HSE06 hybrid DFT run on Hf3NbC4 (Cmmm) finished: cell volume per atom = 12.1 Å³/atom
r²SCAN+D3(BJ) run on Mg2SnSiN4 (I-42m) finished: cell volume per atom = 11.9 Å³/atom
DFT (PBEsol) run on Ba2Bi2O2Te3 (C2/m) finished: cell volume per atom = 29.3 Å³/atom
vdW-DF2 run on MgCd3Zn2Se6 (P1) finished: cell volume per atom = 29.1 Å³/atom
DFT (PBEsol) run on MnNb (Pm-3m) finished: cell volume per atom = 13.9 Å³/atom
DFT (PBEsol) run on Ir2PdZn3 (P4/mmm) finished: cell volume per atom = 13.5 Å³/atom
PET-OMat-S (machine-learned potential) run on Hf2Ta2C3N (Pmmm) finished: cell volume per atom = 11.7 Å³/atom
rSCAN run on TlAgTe (P-6m2) finished: cell volume per atom = 30.9 Å³/atom; vs observed: TlAgTe (Pnma): volume = 27.63 Å³/atom (diffraction)
r²SCAN+SOC run on Ca4IrRh3Ag2 (Cm) finished: cell volume per atom = 21.1 Å³/atom
DFT (PBEsol) run on RuCuAl (P4/nmm) finished: cell volume per atom = 12.7 Å³/atom
rev-vdW-DF2 run on SnS (P3m1), -0.75% biaxial strain in the (0001) plane (remark: doubtful: it relaxed to a cell whose proportions differ from the given one's by over 8%) finished: cell volume per atom = 27.2 Å³/atom; vs observed: unstrained SnS (Pnma): volume = 24.31 Å³/atom (diffraction)
PET-OMat-S (machine-learned potential) run on PbS2 (Pa-3) finished: cell volume per atom = 28.3 Å³/atom